{"formula": "CaZn2Se3", "sg": "P3m1", "xc": "GGA-PBEsol", "V/N [A^3/atom]": 25.8}
{"formula": "In4AsSb3", "sg": "P3m1", "xc": "vdW-DF", "V/N [A^3/atom]": 37.2}
{"formula": "TaTi3C4", "sg": "Cmmm", "xc": "HISS", "V/N [A^3/atom]": 10.2}
{"formula": "Cs2Na2Mg4As3P", "sg": "I4mm", "xc": "DFT-LDA", "V/N [A^3/atom]": 26.7}
{"formula": "In3P2As", "sg": "P-3m1", "case": "under uniaxial strain of +0.5% in the [0001] direction", "xc": "GFN1-xTB (tight binding)", "V/N [A^3/atom]": 19.8}
{"formula": "Ba2CaSbBr2Cl", "sg": "P4/mmm", "xc": "r²SCAN+SOC", "V/N [A^3/atom]": 40.3}
{"formula": "V2MoAu", "sg": "P4/nmm", "xc": "r²SCAN", "V/N [A^3/atom]": 14.9}
{"formula": "Co4AlIn2Ge", "sg": "Pmmm", "case": "+3% biaxial strain in the (001) plane", "xc": "GAM", "V/N [A^3/atom]": 14.3}
{"formula": "AgCNS", "sg": "R3m", "xc": "PET-MAD-S 1.6 (machine-learned potential)", "V/N [A^3/atom]": 23.0, "experiment": "AgCNS (C2/c): volume 17.71 Å³/atom (diffraction)"}
{"formula": "BaAg2Sb4", "sg": "Fddd", "xc": "HSE", "remark": "doubtful: it relaxed to a cell whose proportions differ from the given one's by over 8%", "V/N [A^3/atom]": 32.5}
{"formula": "BaAgPSe3", "sg": "P21/m", "xc": "r²SCAN", "V/N [A^3/atom]": 25.3}
{"formula": "GeSi6C", "sg": "R3m", "xc": "r²SCAN", "V/N [A^3/atom]": 18.1}
{"formula": "alpha-O", "sg": "C2/m", "case": "at 6 GPa", "xc": "r²SCAN+D3(BJ)", "V/N [A^3/atom]": 12.1}
{"formula": "Ag4Au2TaNbS8", "sg": "P-4m2", "xc": "AM05", "V/N [A^3/atom]": 26.2}
{"formula": "Sr2SnO4", "sg": "Cmce", "case": "at a pressure of 5 GPa", "xc": "HSE", "V/N [A^3/atom]": 14.3}
{"formula": "SrInGe", "sg": "C2/m", "xc": "SevenNet-0 (machine-learned potential)", "V/N [A^3/atom]": 27.9}
{"formula": "Sn5SSe4", "sg": "I4/mmm", "xc": "LC-ωPBE", "V/N [A^3/atom]": 27.2}
{"formula": "rhombohedral LaGaO3", "case": "at a pressure of 10 GPa", "xc": "GGA-PBEsol", "V/N [A^3/atom]": 11.1, "experiment": "LaGaO3 (R-3c) at ambient pressure: volume 11.91 Å³/atom (diffraction)"}
{"formula": "Tl2CdZnF6", "sg": "P4/mmm", "case": "(001) plane strained biaxially by +2.4%", "xc": "DFT-LDA", "V/N [A^3/atom]": 15.1}
{"formula": "ZrMoTe4", "sg": "Pmmn", "xc": "rVV10", "V/N [A^3/atom]": 28.7}
{"formula": "NaLiZrSe3", "sg": "C2/m", "xc": "HSE", "V/N [A^3/atom]": 22.4}
{"formula": "YRhPdZn", "sg": "F-43m", "xc": "r²SCAN+D3(BJ)", "V/N [A^3/atom]": 16.6}
{"formula": "V2MoCu", "sg": "P4/mmm", "xc": "GGA-PBEsol", "V/N [A^3/atom]": 13.2}
{"formula": "MgZn5Se4Te2", "sg": "P3m1", "xc": "HSE", "V/N [A^3/atom]": 25.6}
{"formula": "arsenopyrite-type RuSbTe", "xc": "GGA-PBEsol", "V/N [A^3/atom]": 21.8}
{"formula": "Ga4SbPBi2", "sg": "I-4", "xc": "B3LYP", "V/N [A^3/atom]": 29.4}
{"formula": "TiIr", "sg": "Cmcm", "xc": "GGA-PBEsol", "V/N [A^3/atom]": 14.6, "experiment": "TiIr (P4/mmm): volume 14.74 Å³/atom (diffraction)"}
{"formula": "CaScTeSe", "sg": "R3m", "xc": "rev-vdW-DF2", "V/N [A^3/atom]": 25.5}
{"formula": "KLi2Cu3P2", "sg": "R-3m", "xc": "r²SCAN", "V/N [A^3/atom]": 17.5}
{"formula": "RhPt5", "sg": "P4/mmm", "xc": "HSE", "V/N [A^3/atom]": 14.9}
{"formula": "Ba4B2O6BrCl", "sg": "P3m1", "xc": "GGA-PBEsol", "V/N [A^3/atom]": 19.9}
{"formula": "Li2TlAsI6", "sg": "R-3", "case": "+2% uniaxial strain along [0001]", "xc": "MS-B86bl", "V/N [A^3/atom]": 41.0}